First-principles data

r²SCAN run on Sc6AsN2S3 (C2/m) finished: absolute value of eQV_zz/h at the nitrogen nucleus = 0.516 MHz, frequency of the uppermost N NQR line = 0.442 MHz
r²SCAN run on Mg2PtGa6 (C2/m) finished: number of 5d electrons per platinum atom in filled states = 9.0, barycentre of the filled part of the Pt 5d band referenced to the Fermi energy = -4.17 eV, number of 4s electrons per gallium atom in filled states = 1.1, barycentre of the filled part of the Ga 4s band referenced to the Fermi energy = -6.63 eV, number of 4p electrons per gallium atom in filled states = 2.3, barycentre of the filled part of the Ga 4p band referenced to the Fermi energy = -4.19 eV
r²SCAN run on TiNbAlC (P-3m1) finished: average Bader volume per Ti atom = 10.1 Å³, average Bader volume per Nb atom = 14.7 Å³, average Bader volume per Al atom = 20.1 Å³, average Bader volume per C atom = 12.0 Å³
r²SCAN+rVV10 run on CsAgTe3 (C2/c) finished: average QTAIM charge of Cs = 0.77 e, average QTAIM charge of Ag = 0.09 e, average QTAIM charge of Te = -0.29 e
r²SCAN run on Fe6Pd5Pt (Immm) finished: average Bader volume per Fe atom = 10.9 Å³, average Bader volume per Pd atom = 16.1 Å³, average Bader volume per Pt atom = 18.5 Å³
r²SCAN+rVV10 run on C16H8Cl2Cu2N4O2 (P-1) finished: average QTAIM charge of Cu = 0.73 e, average QTAIM charge of C = 0.40 e, average QTAIM charge of O = -1.17 e, average QTAIM charge of N = -1.31 e, average QTAIM charge of H = 0.13 e, average QTAIM charge of Cl = -0.65 e
r²SCAN+U run on VP2O7 (C2/c) finished: mean atomic volume = 12 Å3/atom; vs experiment: volume 12.21 Å³/atom (diffraction)
r²SCAN run on Li7Nb12O24 (P-1) finished: total magnetic moment per atom = 0.1 μ_B/atom
r²SCAN+rVV10 run on La2AsTe (P4/mmm) finished: imaginary dielectric function ε2 (interband only) at 0.5 eV = 1.1, imaginary dielectric function ε2 (interband only) at 0.75 eV = 2.3, imaginary dielectric function ε2 (interband only) at 1 eV = 1.0, imaginary dielectric function ε2 (interband only) at 1.25 eV = 0.58, imaginary dielectric function ε2 (interband only) at 1.5 eV = 1.6, imaginary dielectric function ε2 (interband only) at 2 eV = 4.6
r²SCAN run on Zr3Rh2AuAl3 (P-62m) finished: heat of formation = -0.8 eV atom⁻¹
r²SCAN run on Mg3PdGa3Si2 (P-62m) finished: absolute value of eQV_zz/h at the palladium nucleus = 79.4 MHz, frequency of the uppermost Pd NQR line = 23.8 MHz, electric field gradient Vzz at Ga = -2.36 ×10²¹ V/m², EFG asymmetry (Ga) = 0.67, absolute value of eQV_zz/h at the gallium nucleus = 9.76 MHz, frequency of the uppermost Ga NQR line = 5.23 MHz
r²SCAN+U run on RbTl2Cu2F7 (I4/mmm) finished: nearest-neighbour bond length d(Cu–F) = 1.87 Å, nearest-neighbour bond length d(Tl–F) = 2.83 Å, nearest-neighbour bond length d(Rb–F) = 2.87 Å
r²SCAN+rVV10 shifted to the HSE06 gap run on TlBaPb2Cl8 (Pmmm) finished: a-axis refractive index at 589 nm = 1.88, refractive index at 589 nm for light polarized along b = 1.89, nc(589 nm) = 2.32
r²SCAN run on NiRh2Pt (P4/mmm) finished: Re εr at 633 nm wavelength = -27, imaginary part of the dielectric function at 633 nm = 28
r²SCAN run on MnRhZn6 (Fm-3m) finished: heat of formation = -0.2 eV atom⁻¹
r²SCAN+U+rVV10 run on FeSb2F12 (P-1) finished: highest spin moment in any atom-centred sphere = 3.50 Bohr magnetons